DFT results

Task: estimate the LAK result for LiCa2AgCl6 (R3, no. 146) (at 0.5 GPa).
Answer: conduction-band effective mass 0.52 m0

Q: What does r²SCAN give for H4MnO2Cl2 (C2/m, no. 12) (+3% uniaxial strain along [001], other dimensions held) (remark: not the ground state; doubtful)?
A: The conduction-band effective mass is 2.17 m0.

Q: What does r2SCAN+D3(BJ) give for C18H16Cl2N4Pd (P-1) (remark: doubtful)?
A: The conduction-band effective mass is 8.29 m0.

Q: What does PBEsol+D3 give for wurtzite zinc telluride (P6_3mc, no. 186) (-3% biaxial strain in the (11-20) plane)?
A: The conduction-band effective mass is 0.18 m0.
In experiments on unstrained ZnTe (F-43m), the electron mass is 0.13 m_e.

Task: estimate the EV93 result for Hg3Cd2S5 (R3m, no. 160) (on the lattice of Pb3Cd2S5) (remark: doubtful: the gap is so narrow that the bands may be inverted).
Answer: conduction-band effective mass 0.14 m0

Q: What does rVV10 give for C2Br3N (Cmc2_1, no. 36) (at 3 GPa)?
A: The conduction-band effective mass is 0.96 m0.

Q: What does SCAN give for AlBN2 (R3m, no. 160)?
A: The conduction-band effective mass is 0.42 m0.

Q: What does r²SCAN give for GeSi13 (Cm, no. 8) (+1.6% uniaxial strain along [010], other dimensions held)?
A: The conduction-band effective mass is 0.27 m0.